Computed values

trigonal RuNiAl<sub>3</sub> (P3m1) / GGA-PBEsol / bulk modulus: 147 GPa
In4GaAs3Sb2 (Imm2), +1.5% biaxial strain in the (010) plane / PET-OMat-S (machine-learned potential) / energy relative to the unstrained cell: 3.201 meV/atom / mean in-plane stress, positive in tension: 1.338 GPa
monoclinic BaTeH<sub>6</sub> (C2) / AM05 / mean electron effective mass: 0.27 electron masses
AlB2-type chromium diboride / LDA+SOC / calculated band gap: 0.00 eV [experimental value: band gap = 0 eV (a metal, no gap)]
cubic ordered Ni<sub>2</sub>Sn<sub>0.5</sub>Si<sub>0.5</sub>O<sub>4</sub> (F-43m), spins up-up-down-down / HLE17 / largest spin moment on one atom: 1.595 μB
tetragonal Pt<sub>2</sub>ZrSi<sub>2</sub> (I4/mmm) / LDA / density of states within about 0.2 eV of the Fermi level: 0.655 states/eV per atom
C30H12S4 (P-1) / r2SCAN+D3(BJ) / lowest optical phonon at the zone centre (negative if imaginary): 20.70 cm⁻¹
orthorhombic Na<sub>2</sub>RbP (Pmmn) / PET-OMat-S (machine-learned potential) (remark: without LO-TO splitting) / highest zone-center phonon frequency: 216 cm⁻¹
Ca2N2S (C2/c), at 4 GPa / r²SCAN / volume: 16.5 Å³ per atom
monoclinic C<sub>2</sub>I<sub>4</sub>O<sub>2</sub>Pt<sub>2</sub> (C2/c) / optB88-vdW (remark: doubtful) / hole mass (harmonic mean over directions): 1.925 m_e
tetragonal TiLi<sub>2</sub>Ag<sub>2</sub>S<sub>4</sub> (I-42m) / GGA-PBEsol / mean electron effective mass: 1.33 electron masses
tetragonal Ni<sub>3</sub>Pd<sub>3</sub>GeSi<sub>5</sub> (P4mm) / LDA (remark: doubtful: it includes the strain energy of another functional's geometry) / formation energy: -0.49 eV per atom
trigonal ordered Ga<sub>1.5</sub>Al<sub>1.5</sub>N<sub>2</sub>P (P3m1), -4.5% uniaxial strain along [11-20] / PET-OMat-S (machine-learned potential) / volume: 13.5 Å³ per atom
tetragonal NbNaCs<sub>2</sub>OH<sub>5</sub> (I4mm) / SevenNet-0 (machine-learned potential) / shear modulus (Hill average): 5.77 GPa / Young's modulus (Hill average): 14.83 GPa / elastic constant C11: 20.98 GPa / elastic constant C12: 5.95 GPa / elastic constant C13: 8.75 GPa / elastic constant C33: 15.20 GPa
rhombohedral Sn<sub>2</sub>MgAs<sub>2</sub> (R-3m) / AM05 / lowest optical phonon at the zone centre (negative if imaginary): 68.34 cm⁻¹
monoclinic Sn<sub>3</sub>Rh<sub>7</sub> (C2/m) / GGA-PBEsol / volume: 15.3 Å³ per atom
orthorhombic ordered Mg<sub>0.2</sub>Hg<sub>0.4</sub>Zn<sub>0.4</sub>S (C222<sub>1</sub>) / r²SCAN / calculated smallest direct gap: 1.146 eV
monoclinic Ti<sub>3</sub>Se<sub>4</sub> (C2/m), at 6 GPa / GGA-PBEsol / volume: 17.6 Å³ per atom
cubic ordered PbHf<sub>0.5</sub>Ti<sub>0.5</sub>O<sub>3</sub> (Fm-3m) / G0W0+BSE / binding energy of the lowest direct exciton: 0.332 eV / refractive index at 589 nm with excitons: 2.783
InGa6Sb5As2 (R3m) / GGA-PBEsol / calculated band gap: 0.00 eV
monoclinic ordered Si<sub>0.5</sub>Ge<sub>0.5</sub>O<sub>2</sub> (P2<sub>1</sub>/c) / SCAN / hole mass (harmonic mean over directions): 1.285 m_e
Ni3Pt5Si4 (I-42m), I-42m order with 58% unlike pairs / PET-OMat-S (machine-learned potential) / formation energy: -0.59 eV per atom
tetragonal GaHfMg<sub>2</sub> (P4/mmm) / HSE / formation energy: -0.18 eV per atom
Li7Pt2 (P-31m) / MACE-MPA-0 (machine-learned potential) / lowest optical phonon at the zone centre (negative if imaginary): 58.35 cm⁻¹
monoclinic AsOF (P2<sub>1</sub>), -1% biaxial strain in the (010) plane / rev-vdW-DF2 / volume: 16.2 Å³ per atom
monoclinic C<sub>5</sub>H<sub>14</sub>ClN<sub>3</sub> (P2<sub>1</sub>/c), at 6 GPa / DSH / calculated band gap: 7.66 eV
cubic RhCoMnHf (F-43m), -0.5% uniaxial strain along [001] / GGA-PBEsol / calculated band gap: 0.00 eV
tetragonal CuAuPS<sub>4</sub> (I-4) / PET-OMat-S (machine-learned potential) / volume: 21.6 Å³ per atom
hexagonal YGe<sub>2</sub> (P6/mmm) / HSE12s / density of states within about 0.2 eV of the Fermi level: 0.411 states/eV per atom / mean Fermi velocity: 8.125 10⁵ m/s
rhombohedral Zn<sub>2</sub>AlSbO<sub>6</sub> (R3) / optB88-vdW / hole mass (harmonic mean over directions): 2.967 m_e
cubic Al<sub>4</sub>CuZnO<sub>8</sub> (F-43m), at 8 GPa / PBEsol+SOC / net magnetic moment: 0.07 μB per atom
Cd3Sn2SeTe4 (R3m) / PET-OMat-S (machine-learned potential) / lowest optical phonon at the zone centre (negative if imaginary): -32.48 cm⁻¹